Calculated properties

Al4CoRhW2 (R-3m, rhombohedral), pressurized to 12 GPa / LAK / net moment 0.62 μB per atom
Ni2Pt3MnFe2 (Pmmm, orthorhombic) / optB88-vdW / net moment 1.41 μB per atom
CoNi2Cu2 (R3m), +0.75% biaxial strain in the (0001) plane / PBEsol / net moment 0.45 μB per atom
MnVZrSc (Pmmm, orthorhombic), sheared by +2.25% between the [100] and [010] axes / PBEsol (remark: not the ground state) / net moment 1.02 μB per atom
TiIn (Pm-3m) / PBE (remark: doubtful) / net moment 0.19 μB per atom
FeCrZn2O5 (P63/mmc, hexagonal) / r2SCAN / net moment 0.89 μB per atom
K2TlCrF6 (Fm-3m) / r2SCAN / net moment 0.30 μB per atom
NiCoMnGe (F-43m, cubic) / LDA / net moment 1.09 μB per atom [expt.: NiCoMnGe (alloy, Fm-3m): saturation moment per atom 1.025 μB (5 K, magnetisation isotherm to 50 kOe)]
TaCo3Na2O8 (P1, triclinic) / r2SCAN / net moment 0.00 μB per atom
LuMn6Sn4Ge2 (P6/mmm) / optB86b-vdW / net moment 0.93 μB per atom
CoMnLi2As2 (P-4m2, tetragonal) / PBE (remark: doubtful) / net moment 0.25 μB per atom
MnCaF2I2 (R-3m, rhombohedral) / LDA / net moment 0.83 μB per atom
VHfSe4 (R-3m, rhombohedral) / PBE / net moment 0.33 μB per atom
Ir5VSc2B2 (P4/mbm, tetragonal) / PBE / net moment 0.05 μB per atom
Heusler Ni2MnGe, pressurized to 5 GPa / PBE / net moment 0.96 μB per atom
CrCdSTe (P3m1) / LAK / net moment 0.97 μB per atom